Simulation summary

| compound | symmetry | theory | result | measured |
|---|---|---|---|---|
| strontium hypophosphite | C2/c, No. 15 | HSE06 | computed least direct gap 7.14 eV | - |
| Ge1 Te4 Zr1 | Cmc21, No. 36 | r2SCAN+D4 | computed least direct gap 0.60 eV; computed band gap with spin-orbit coupling 0.40 eV | optical gap = 0.5 eV (roughly, an indirect gap, at room temperature, from a Tauc plot, on bulk flakes) |
| Ag2 Ge1 S2 Te1 | Cmc21, No. 36 | HSE06 | computed least direct gap 1.39 eV | - |
| BaB2O4 | R3c | HSE06 | computed least direct gap 6.68 eV | - |
| Be1 Ca2 N2 | C2/m, No. 12 | HSE06 | computed least direct gap 2.27 eV | - |
| Ag1 La1 O7 Ta2 | I-4m2, No. 119 | HSE06 | computed least direct gap 2.99 eV | - |
| F6 Mn1 Ni1 | R-3, No. 148 | HSE06 | computed least direct gap 4.51 eV; density 3.86 g/cm³; energy above competing phases -74 meV/atom | - |
| As2 Mn2 Sr1 | I4/mmm, No. 139 | HSE06 | computed least direct gap 1.38 eV | - |
| Ba2 F1 N1 | R-3m, No. 166 | HSE06 | computed least direct gap 1.85 eV | - |
| CrTaO4 | I41md | HSE06 | computed least direct gap 4.06 eV; density 7.59 g/cm³; energy above competing phases -17 meV/atom | CrTaO4 (alloy, P42/mnm): band gap = 2.82 eV (UV-vis diffuse reflectance) |
| Ag2 Br3 Rb1 | Cmcm, No. 63 | HSE06 | computed least direct gap 3.18 eV; computed band gap with spin-orbit coupling 3.11 eV | - |
| Na3OCl | Pm-3m | HSE06 | computed least direct gap 3.58 eV | - |
| Ag2 Hg1 S3 Se1 Si1 | Cm, No. 8 | HSE06 | computed least direct gap 1.54 eV; density 5.50 g/cm³; energy above competing phases 26 meV/atom | - |
| La2 Se4 Sr1 | I-42d, No. 122 | HSE06 | computed least direct gap 2.65 eV; density 5.94 g/cm³; energy above competing phases -5 meV/atom | - |
| triclinic magnesium pyroborate | - | HSE06 | computed least direct gap 7.26 eV | - |
| α-CdSO4 | Pmn21 | HSE06 | computed least direct gap 5.57 eV | - |